First-principles data

Compound, Space group, System, Method, Remark, Result, observed
Y2Ru2I, #194, -, r²SCAN+rVV10, -, formation energy -0.61 eV per atom, -
K4Zn4BiP3, #8, -, r²SCAN+rVV10, -, density 3.81 g/cm³; cohesive energy 2.46 eV/atom, -
Cs2SnGeBr6, #11, compare: mixture, RPBE, -, volume in RPBE 51.57 Å³ per atom; formation energy in RPBE -1.202 eV per atom, -
LiMg2Au, P63/mmc, -, DFT-r2SCAN, -, width of the hyperbolic range of photon energy 0.00 eV; chroma C* 2; lightness L* 83; redness a* -2; yellowness b* -1; least plasma energy over polarisations 6.09 eV, -
Nb2GeB2, #194, -, DFT-r2SCAN, -, volume 12.4 Å³ per atom, -
KI, Cmcm, -, r²SCAN+rVV10, -, computed least direct gap 4.41 eV, "KI (B1 (NaCl-type), Fm-3m): band gap 6.2 eV"
Y5RuGa, P-1, -, DFT-r2SCAN, -, root-mean-square Fermi velocity 1.73 10⁵ m/s, -
Fr2SnBi2, C2/m, -, r²SCAN+rVV10, -, net magnetic moment 0.00 μB per atom, -
strontium hexafluorogermanate, #148, -, DFT-r2SCAN, -, volume 12.2 Å³ per atom, -
Li2ThCl6, P-31m, -, r²SCAN+U, -, volume 24.3 Å³ per atom, -
K3Na3(NO2)Br5, #8, -, DFT-r2SCAN, -, formation energy -1.60 eV per atom, -
ordered Cs0.5Rb0.5Au, #225, carriers: holes, "PBEsol, with HSE06's band energies", -, "hole mobility from full matrix elements, along the best axis 200 cm²/(V s); weighted hole mobility, the mobility times the density-of-states mass to the power 3/2 13 cm²/(V s); momentum relaxation time of holes 20 fs; size of the Seebeck coefficient with 10¹⁸ holes per cm³, by that model 280 μV/K; acoustic phonons' share of the holes' resistance 0.0 %; holes' density-of-states mass on HSE06's bands 0.16 mₑ", -
trinickel boride, #62, -, DFT-r2SCAN, -, density 8.48 g/cm³; energy above competing phases -13 meV/atom; cohesive energy 5.28 eV/atom; states at Fermi level 0.65 per eV per atom, density 8.17 g/cm³ (298 K)
B2 YZn, #221, -, "phonons alone in PBEsol, at 300 K", -, mean free path of electrons at 300 K 2.1 nm, -
Ca2HgAsP, #36, -, r²SCAN with spin-orbit coupling, -, spin splitting at the valence edge in r2SCAN 2 meV; Rashba coefficient of the valence edge in r2SCAN 0.23 eV Å; share of the valence edge's spins on one axis in r2SCAN 93 %; overall share of the valence edge's spins on one axis in r2SCAN 92 %; spin splitting at the conduction edge in r2SCAN 1 meV, -
half-Heusler ZrPdBi, -, -, DFT-PBEsol, -, formation energy -0.46 eV per atom, -
BaP3, #12, -, r²SCAN+rVV10, -, net magnetic moment 0.00 μB per atom, -
Tl2Te2Br, #38, -, r²SCAN+rVV10, -, net magnetic moment 0.00 μB per atom, -
CdBrF, #59, -, r²SCAN+D4, -, volume 23.1 Å³ per atom, -
TlCu3Te3, P63/m, -, r²SCAN+rVV10, -, net magnetic moment 0.00 μB per atom, -
RaBaBi, Imm2, -, r²SCAN+rVV10, -, formation energy -0.93 eV per atom, -
Yb2Pd2In, #127, -, DFT-r2SCAN, -, computed band gap 0.00 eV, -
1T-Nb2CS2, -, -, DFT-r2SCAN, -, volume 16.6 Å³ per atom, volume 15.82 Å³/atom (diffraction)
niobium dioxide chloride, #40, -, r²SCAN+rVV10, without LO-TO splitting, highest zone-center phonon frequency 851 cm⁻¹, -